Calculated properties

We ran B1WC on Zn4SSe3 (Cm) (-1% biaxial strain in the (001) plane) and found that its calculated smallest direct gap is 2.391 eV.

We ran QSGW on N1 Nb1 O2 Sr1 (P4mm, no. 99) ([100]–[001] shear strain: +3%) and found that its calculated smallest direct gap is 4.170 eV. In experiments on unstrained N1 Nb1 O2 Sr1 (perovskite, I4/mcm), the band gap is 1.8 eV (powder, UV-vis diffuse reflectance spectroscopy).

We ran DFT-HSE06 on As4 Ga3 In1 (Pmm2, no. 25) and found that its calculated smallest direct gap is 0.975 eV. Experiment gives In0.25Ga0.75As (alloy, F-43m) a band gap of 1.18 eV (film, strained on GaAs, optical measurement).

We ran DFT-HSE06 on Li3 Na1 Te2 (P-4m2, no. 115) and found that its calculated smallest direct gap is 3.367 eV.

When Ag1 Cd1 Ge1 Na1 O4 (I-4, no. 82) is calculated with DFT-HSE06, the calculated smallest direct gap is 2.347 eV.

We ran DFT-HSE06 on Ge3 Si11 (R3m, no. 160) and found that its calculated smallest direct gap is 1.944 eV.

We ran MN12-SX on Al2 S1 Se2 (Imm2, no. 44) (same cell size and shape as Ga2SSe2) and found that its calculated smallest direct gap is 3.315 eV.

We ran DFT-HSE06 on Pb3 S2 Se2 Zn1 (R3m, no. 160) and found that its calculated smallest direct gap is 0.780 eV.

We ran DFT-HSE06 on Al1 In1 N4 Sc2 (R3m, no. 160) (biaxially strained by +2.25% in the (0001) plane, cell otherwise fixed) and found that its calculated smallest direct gap is 2.898 eV.

When Cs1 Lu1 O2 (P6_3/mmc, no. 194) is calculated with r2SCAN+D3(BJ)-ATM, the calculated smallest direct gap is 3.370 eV.

When M'-lutetium tantalate (-1.2% (100) biaxial strain) is calculated with DD-RSH-CAM, the calculated smallest direct gap is 7.220 eV.

We ran DFT-r2SCAN on K2NiF4-type Ca2SiO4 (I4/mmm) (-1% biaxial strain in the (100) plane) and found that its calculated smallest direct gap is 5.731 eV.

When B1 Ca1 Li1 N2 (I-4m2, no. 119) is calculated with DFT-HSE06, the calculated smallest direct gap is 3.885 eV.

We ran r2SCAN0 on B3 beryllium telluride ([110]–[001] shear strain: +1.12%) and found that its calculated smallest direct gap is 5.285 eV. Measurements on unstrained BeTe (F-43m) find a smallest direct gap of 4.1 eV (298 K).

When SrAg2Te2 (P-3m1) is calculated with r2SCANh, the calculated smallest direct gap is 1.903 eV.

When Ge1 Si1 (P-3m1, no. 164) is calculated with GW (G0W0@HSE06), the calculated smallest direct gap is 1.089 eV.